First-principles data

## Na2ZrF6 in P-31m, no. 162, neutral Ar_i, simulation box of 27 atoms
DD-r2SCANH results
calculated widest gap near the Fermi level: 12.74 eV
calculated gap between filled and empty levels: 12.74 eV

## Sr2PdZn5 in P21/m, no. 11, Cu_Zn (3-fold site), on 1 of 20 sublattice sites
HSE results
density of states within about 0.4 eV of the Fermi level: 0.389 states/eV per atom

## BaCuSn in C2/m, no. 12
LDA results
remark: without LO-TO splitting
highest zone-center phonon frequency: 232 cm⁻¹

## L12 ScRh3
PET-OMat-S (machine-learned potential) results
formation energy: -0.60 eV per atom
experimental value: formation enthalpy -207 kJ/mol (give or take 0.015, by direct synthesis calorimetry)